MACE-MPA-0 (machine-learned potential) run on NbMnCoAl (F-43m) finished: Voigt–Reuss–Hill shear modulus = 95.50 GPa, Hill Young's modulus EH = 242.5 GPa, c11 = 271.6 GPa, c12 = 127.7 GPa, c44 = 115.4 GPa
DFT (PBEsol) run on SbNbO₄ (Cmmm) finished: formation energy = -2.00 eV/atom
DFT (PBEsol) run on CrMn₂ (Fmmm) finished: average volume per atom = 10.7 Å³/atom
DFT (PBE) run on 4H-ZnS (P63mc), -2.25% biaxial strain in the (0001) plane finished: strain-induced change in total energy = 10.53 meV/atom, mean in-plane stress σ∥ (positive = tensile) = -3.527 GPa
r2SCAN meta-GGA run on CdGeO₃ (R3̄c), (0001) plane strained biaxially by -1% finished: mh* (harmonic average over directions) = 1.869 m₀, strain-induced change in total energy = 3.427 meV/atom, mean in-plane stress σ∥ (positive = tensile) = -5.078 GPa
DFT (PBE) run on Mg2GeSiN4 (P21) finished: computed E_gap = 3.51 eV
MACE-MPA-0 (machine-learned potential) run on KLaZr₂O₆ (Amm2) finished: average volume per atom = 14.7 Å³/atom
EAM (force field) run on TiCo₂Al (P4/mmm), ε_[001] = -3%, uniaxial (remark: doubtful: it relaxed to a cell whose proportions differ from the given one's by over 8%) finished: average volume per atom = 13.9 Å³/atom
r2SCAN meta-GGA run on HgZnS2 (P63mc) finished: average volume per atom = 22.6 Å³/atom
rigid-ion Morse (force field) run on ilmenite-type SnMnO₃, at a pressure of 2.5 GPa finished: average volume per atom = 11.9 Å³/atom; vs experiment: SnMnO3 (R-3) at ambient pressure: volume 12.02 Å³/atom (diffraction)
PBE+D3(BJ) run on Ga₂SeS (P3m1), P3m1 chemical order, 33% hetero-pairs finished: average volume per atom = 23.1 Å³/atom
HSE06@PBE run on SnGeSeTe (R3m) finished: computed Eg (direct) = 0.493 eV
PBE+D3(BJ) run on Hf₂ZrSe₆ (P3̄m1) finished: lowest q = 0 optical phonon frequency ν_opt (minus sign if imaginary) = 20.89 cm^-1
PW91 run on Zr2Se3S, sheet (remark: doubtful: it includes the strain energy of another functional's geometry) finished: formation energy = -1.42 eV/atom
DFT-LDA run on K₂PtSeS (Pmmm), (001) plane strained biaxially by -1.6% finished: lowest q = 0 optical phonon frequency ν_opt (minus sign if imaginary) = 38.56 cm^-1
MACE-MPA-0 (machine-learned potential) run on Sc₂RuN₂O₂ (P6̄m2) (remark: without LO-TO splitting) finished: highest Γ-point phonon frequency = 541 cm^-1